Compound & Space group & Method & Mean atomic volume [Å^3/atom] & measured \\
\hline
tetragonal Mg2Y3Lu & P4/mmm & r2SCAN & 29 & - \\
BaAuZnIn & R3m & BLYP & 30 & - \\
tetragonal AcZn2VN4 & I-42m & MACE-MPA-0+D3(BJ) (machine-learned potential) & 13 & - \\
orthorhombic silver sulfide (Ag2S) & Cmcm & LDA & 18 & Ag2S (P21/c): volume = 18.90 Å³/atom (diffraction) \\